Simulation summary

## In4GaAl3N8 (Cm), -0.5% biaxial strain in the (001) plane
PBE results
atomic volume: 13.3 A^3/atom

## CuSO<sub>4</sub> (F-43m, no. 216)
MACE-MPA-0 (machine-learned potential) results
atomic volume: 20.4 A^3/atom
lab value: CuSO4 (Pnma): volume 11.36 Å³/atom (diffraction)

## NbTaC<sub>2</sub> (R-3m, no. 166), pressure: 1.5 GPa
r2SCAN results
atomic volume: 11.1 A^3/atom

## PbGeP<sub>2</sub> (R3m, no. 160)
rev-vdW-DF2 results
atomic volume: 27.8 A^3/atom